First-principles data

Crystal & Space group & System & Theory & Remark & Result & measured \\
\hline
Cu2Al & Immm & - & LDA & - & calculated band gap 0.00 eV & - \\
MgZn2HgS4 & I-4 & - & HSE & - & energy of formation -0.90 eV/atom & - \\
Ta3SnO8 & P2 & - & LDA & doubtful: it includes the strain energy of another functional's geometry & energy of formation -2.86 eV/atom & - \\
FeCu12In3 & P4/mmm & +4.5% uniaxial strain along [100], other dimensions held & GGA-PBEsol & - & density of states within about 0.4 eV of the Fermi level 0.452 states/eV per atom; spin polarisation near the Fermi level -33.43 %; largest spin moment on one atom 2.703 μB; energy relative to the unstrained cell 12.86 meV/atom; uniaxial stress, positive in tension 6.779 GPa & - \\
V3Rh3Co2 & Immm & - & PBEsol+DMFT & - & largest lasting moment of a d shell in the paramagnet 0.654 μB; largest instantaneous moment of a d shell 1.944 μB; mass enhancement of the quasiparticles 1.485 & - \\
tetragonal SrSnO3 & I4/mcm & -3% biaxial strain in the (001) plane & r²SCAN & - & volume 12.8 Å³/atom & unstrained SrSnO3 (Pnma): volume 13.13 Å³/atom (diffraction) \\
C2N2Te2Se & Pnma & at 1 GPa & LDA & - & mean electron mass 0.52 m_e & - \\
VGaO3 & R3c & - & MACE-MPA-0 (machine-learned potential) & - & volume 10.4 Å³/atom & - \\
Li2TlGaSe4 & I-42m & +1.5% shear strain between [001] and [110] & r²SCAN & - & calculated band gap 1.02 eV & - \\
Sr2NiO2Br2 & I4/mmm & spins antiparallel between neighbouring (110) planes & HSE06+D3(BJ) & doubtful: the run may have ended in a false, metastable or unconverged electronic or spin state & largest spin moment on one atom 0.000 μB & - \\
Cs4RbCuSb2 & R-3m & +1% uniaxial strain along [1-100] & r²SCAN & - & energy relative to the unstrained cell 0.066 meV/atom; uniaxial stress, positive in tension 0.053 GPa & - \\
Ag6Si2O7 & P2/c & +1.5% uniaxial strain along [010] & r²SCAN & - & lattice constant a 7.911 Å; lattice constant b 5.367 Å; lattice constant c 10.54 Å; density 6.678 g/cm³; mean distance to the nearest neighbour 1.875 Å; shortest distance from Ag to its first shell of neighbours 2.176 Å & unstrained Ag6Si2O7 (monoclinic, P2/c): density 6.58 g/cm³ (single crystal) \\
Hf3Si3N8 & C2 & - & GGA-PBEsol & - & energy of formation -1.35 eV/atom & - \\
zinc germanium nitride & R3m & - & GGA-PBEsol & - & shear modulus (Hill average) 79.30 GPa; Young's modulus (Hill average) 205.3 GPa; elastic constant C11 294.7 GPa; elastic constant C12 120.9 GPa; elastic constant C13 87.01 GPa; elastic constant C33 318.0 GPa & - \\
KLiZn3O4 & Cm & +1.5% biaxial (001) strain at constant perpendicular cell length & SG4 & - & mean electron mass 0.28 m_e & - \\
Sr3SiN3 & R-3 & - & PBEsol+D3(BJ) & - & calculated band gap 0.31 eV & - \\